Hg2SnGeAs4 (I-4, tetragonal), (0 0 1) facet by r2SCAN+rVV10 -> specific surface energy 0.67 J m-2
CaMgAl2Si2N6 (Pc, monoclinic) by r2SCAN meta-GGA -> enthalpy of formation -1.47 eV atom⁻¹
Ni16CoSi7O32 (P1, triclinic) by r2SCAN+U -> rigidity modulus 80 GPa, modulus of elasticity 205 GPa
Cu2ZnSiSe2S2 (C2, monoclinic) by HSE06 hybrid DFT -> calculated minimum direct band gap 2.05 eV, calculated band gap with SOC 2.02 eV, volumetric mass density 4.64 g/cc, decomposition energy ΔEd (compound minus competing phases) 11 meV atom⁻¹
NaSiSe2 (P2/m, monoclinic) by r2SCAN+rVV10 -> rigidity modulus 16 GPa, modulus of elasticity 40 GPa
chalcopyrite CuAlS2 by DD-r2SCANH with spin-orbit coupling -> calculated bandgap 3.45 eV; vs measured: band gap 3.5 eV (optical absorption and thermoreflectance)
InGaTe3 (Cm) by r2SCAN meta-GGA -> calculated bandgap 0.55 eV
LiCuSiS3 (P42/mnm, tetragonal) by r2SCAN+rVV10 -> enthalpy of formation -0.72 eV atom⁻¹
Li8Al (I4/mmm, tetragonal), (2 1 0) facet by r2SCAN meta-GGA -> vacuum work function 2.98 eV
LiAg3Mg4Zn4Al4O16 (P1, triclinic) by HSE06 hybrid DFT -> calculated band gap with SOC 2.72 eV
wollastonite (CaSiO3) (P-1, triclinic), (1 0 -1) facet by r2SCAN meta-GGA -> specific surface energy 0.89 J m-2
CuVO3 (C2/m, monoclinic) by HSE06 hybrid DFT -> average volume per atom 14.2 A^3/atom
Sc4Al2O9 (P-3c1) by r2SCAN meta-GGA -> net magnetic moment μ 0.00 μB per atom
LiAgF4 (I4/mcm), (100) surface by r2SCAN meta-GGA -> specific surface energy 0.20 J m-2
La4Cu2Te3 (C2/m, monoclinic), (2 0 -3) facet by DFT (PBEsol) -> specific surface energy 0.62 J m-2
Hg2SiTe4 (I-4, tetragonal), (1 0 1) facet by r2SCAN+rVV10 (remark: may be polar) -> specific surface energy 0.42 J m-2